* dehydroxylated pyrophyllite (Al2Si4O11) (P-1): HSE06+D3(BJ) volume per atom 12.7 Å³ per atom [experiment: volume 13.02 Å³/atom (diffraction)]
* PbCdSSe (C2/m, #12): SevenNet-0 (machine-learned potential) (remark: without LO-TO splitting) highest-frequency Γ mode without LO–TO splitting 213 cm⁻¹
* RbSrSb (P4/nmm): DFT (r2SCAN) electron band mass 0.25 m₀
* SrCaBr2 (R-3m, #166), +1.5% uniaxial strain along [1-100]: hybrid DFT (HSE06) volume per atom 44.3 Å³ per atom
* 6H-PbI2: DFT (LDA) min. optical phonon freq. at Γ (imag. as negative) 14.33 cm⁻¹
* CuAu-ordered InCuS2 (P-4m2): CAM-B3LYP+SOC volume per atom 21.8 Å³ per atom [experiment: InCuS2 (I-42d): volume 21.20 Å³/atom (diffraction)]
* CuPd2In (Fm-3m), on the lattice of HfPd2In: DFT (r2SCAN) mean density of states in a window of roughly ±0.2 eV centred on EF 0.424 states/eV per atom, average Fermi velocity 8.083 10⁵ m/s
* BaV2F6 (P-31m, #162): DFT (PBEsol) (remark: not the ground state) G_VRH 16.22 GPa, E_Hill 44.98 GPa, second-order elastic constant C11 88.28 GPa, second-order elastic constant C12 63.17 GPa, second-order elastic constant C13 55.69 GPa, second-order elastic constant C33 73.88 GPa
* SrMgZnN2 (I4mm, #107): SevenNet-l3i5 (machine-learned potential) (remark: without LO-TO splitting) highest-frequency Γ mode without LO–TO splitting 690 cm⁻¹
* CdZn3Pb2O8 (R-3m): AM05 (remark: doubtful: it includes the strain energy of another functional's geometry) formation energy from the elements -1.07 eV per atom
* Sn5S2Se3 (I4/mmm, #139): r2SCAN+rVV10+SOC volume per atom 25.7 Å³ per atom
* Cs2InScS4 (P-3m1, #164): r2SCAN-L (remark: doubtful) hole conductivity effective mass (directional harmonic mean) 0.766 m₀
* Cs2SeI4 (I4/mmm, #139), -1.5% biaxial strain in the (001) plane: DFT (PBEsol) calculated band-gap energy 1.45 eV
* tetrataenite (NiFe), +3% uniaxial strain along [100]: DFT (PBEsol) calculated band-gap energy 0.00 eV
* ZnSbAs2 (Cm, #8): DFT (PBEsol) B0 65 GPa
* Ca3CoC4 (C2/m, #12): PBEsol+SOC calculated band-gap energy 0.00 eV